Calculated properties

crystal  symmetry  theory  result  experiment
NiFe$_{2}$O$_{4}$  Cm  r2SCAN+U  volume 10.4 Å³/atom  -
LiMnO$_{2}$  I4$_{1}$/a  r2SCANh  formation energy -2.18 eV/atom  LiMnO2 (Pmmn): formation enthalpy = -839.4 kJ/mol (powder, 300 K)